trigonal C3 Ta2 V1 (P-3m1, no. 164)
functional: PET-OMat-S (machine-learned potential)
K0: 298 GPa

rhombohedral B2 Ca1 O6 Sn1 (R-3, no. 148)
functional: PET-OMAD-S (machine-learned potential)
directionally averaged lattice thermal conductivity κL at 300 K: 9.463 W/m-K
300 K lattice thermal conductivity (LTC) transverse to the c axis: 10.76 W/m-K
κph ∥ c at 300 K: 6.863 W/m-K
lattice thermal conductivity (κxx + κyy + κzz)/3 at 300 K with one isotope per element: 9.694 W/m-K

zinc-blende InP (F-43m), -2% uniaxial strain along [111]
functional: DFT (LDA)
average volume per atom: 25 Å3/atom
observed: unstrained InP (F-43m): volume = 25.27 Å³/atom (diffraction)

tetragonal Cu1 K1 Na2 O2 (I4mm, no. 107)
functional: DFT (PBEsol)
calculated band gap: 1.5 eV